Calculated properties

| Formula | Symmetry | Functional | Result | experiment |
|---|---|---|---|---|
| Hf2Zr4C3Sb3 | #15 | r²SCAN | ΔH_f -0.88 eV per atom | - |
| FeAm2SbO7 | Imma | r2SCAN+U | convex hull distance ΔE_hull 0.0 meV per atom; volumetric mass density 9.12 g cm⁻³; ΔH_f (incl. SOC) -2.540 eV per atom | - |
| ZnP2 | Pna21 | r2SCAN shifted to the HSE06 gap | refractive index in the long-wavelength limit 2.93; optical dielectric constant 8.56; index of refraction at 589 nm 3.21; optical birefringence (λ → ∞) 0.083; optical birefringence at 589 nm 0.111; optical absorption edge at 1 μm⁻¹ (direct transitions only) 2.67 eV | ZnP2 (P41212): refractive index 3.115 (single crystal, at 632.8 nm, along c, 293 K) |
| ThAl2 | Fd-3m | r²SCAN | N(E_F) including spin-orbit coupling 0.81 per eV per atom | - |
| TbScS3 | Pnma | r2SCAN shifted to the HSE06 gap | index of refraction along a at a wavelength of 589 nm 2.85; refractive index n along [010] at λ = 589 nm 2.76; index of refraction along c at a wavelength of 589 nm 2.77 | - |
| ordered PdGe0.5Si0.5 | #26 | r²SCAN | volume-normalised absorption cross-section of a small spherical particle in water over 400–700 nm 14 μm²/μm³; volume-normalised absorption cross-section of a small spherical particle in water over 700–1350 nm 6.8 μm²/μm³ | - |
| strontium tantalum molybdenum oxide Sr2TaMoO6 | #14 | r2SCAN+U shifted to the HSE06 gap | calculated blueshift of the absorption onset from the bandgap 1.03 eV; optical absorption edge at 10 μm⁻¹ (direct transitions only) 3.09 eV; absorption coefficient at 589 nm from direct transitions 0.00 per μm; ideal solar cell efficiency for a 0.5 μm thick absorber with direct absorption only 4.6 % | - |
| cesium bismuth copper sulfide CsBi2CuS4 | #36 | r2SCAN+rVV10 | bulk elastic modulus 31 GPa | - |
| strontium palladium copper boride SrPd3CuB | #191 | r²SCAN | unscreened Drude plasma frequency ħω_p 4.07 eV; minimum principal-axis bare plasma energy ħω_p,min 2.58 eV; lowest plasmon energy 8.05 eV; plasmonic quality factor −ε_1/ε_2 at 633 nm 0.11; absorptance averaged over the solar spectrum in the opaque limit 42 %; visible light transmission (VLT) through a 10 nm film 24 % | - |
| intermetallic Zr4InBi2 | #122 | r²SCAN | volume-normalised absorption cross-section of a small spherical particle in water over 400–700 nm 15 μm²/μm³; volume-normalised absorption cross-section of a small spherical particle in water over 700–1350 nm 5.9 μm²/μm³ | - |
| Tl3VSb3Se8 | #166 | r2SCAN+rVV10 | d_NN(V–Se) 2.61 angstrom; d_NN(Sb–Se) 2.83 angstrom; d_NN(Tl–Se) 3.15 angstrom | - |
| SrAu9Al2 | I41/amd | r²SCAN | magnitude of C_Q(Al) 4.77 MHz; highest-frequency Al NQR line 1.41 MHz | - |
| francium copper chloride FrCuCl3 | #15 | r2SCAN+rVV10 | calculated band gap E_g 0.88 eV | - |
| rubidium yttrium uranium telluride Rb4Y3UTe8 | #166 | HSE | calculated band gap E_g 1.34 eV | - |
| C3H9NO3S | #19 | r2SCAN+rVV10 shifted to the HSE06 gap | index of refraction along a at a wavelength of 589 nm 1.59; refractive index n along [010] at λ = 589 nm 1.60; index of refraction along c at a wavelength of 589 nm 1.61 | - |
| Sr2V3O8(OH) | #11 | HSE | magnitude of the largest V magnetic moment within atomic spheres 1.52 μB | - |
| Y2Co3Al | P63/mmc | r²SCAN | avg. spin mag. moment per Co (own + induced) 1.31 μB | - |
| BaTi10O20 | P-1 | r2SCAN+U | avg. Bader charge (Ba) 1.73 e; avg. Bader charge (Ti) 2.33 e; avg. Bader charge (O) -1.25 e | - |
| Co2VO3(PO4) | #8 | r2SCAN+U | electron effective mass for density of states calculations 7.9 m0; conduction band effective density of states N_c at 300 K 5.5e+20 cm⁻³; energy offset of the next same-spin conduction band 0.16 eV; energy distance to the bottom of the conduction band of opposite spin 0.08 eV; hole effective mass 7.7 m0; hole density-of-states effective mass 6.9 m0 | - |
| KNiAl2(PO4)3·2H2O | C2/c | r2SCAN+U | net magnetization 0.085 T | - |
| francium rubidium palladium fluoride FrRb2PdF5 | #127 | r2SCAN+SOC | valence-band spin splitting 0.00 meV; valence-band spin-splitting strength α_v 0.00 eV Å; conduction-electron spin splitting 0.00 meV; CB spin-splitting coefficient α 0.00 eV Å | - |
| uranium chromium carbide UCrC2 | #62 | r²SCAN | Fermi-level density of states 0.42 per eV per atom | - |
| barium cerium silver selenide BaCeAgSe3 | #63 | r2SCAN+rVV10 | magnetic moment per atom 0.17 μB/atom | - |
| cesium copper neptunium sulfide CsCuNpS3 | #63 | r2SCAN+rVV10 shifted to the HSE06 gap | calculated blueshift of the absorption onset from the bandgap 0.17 eV; optical absorption edge at 10 μm⁻¹ (direct transitions only) 2.45 eV; absorption coefficient at 589 nm from direct transitions 0.00 per μm; ideal solar cell efficiency for a 0.5 μm thick absorber with direct absorption only 16.8 % | - |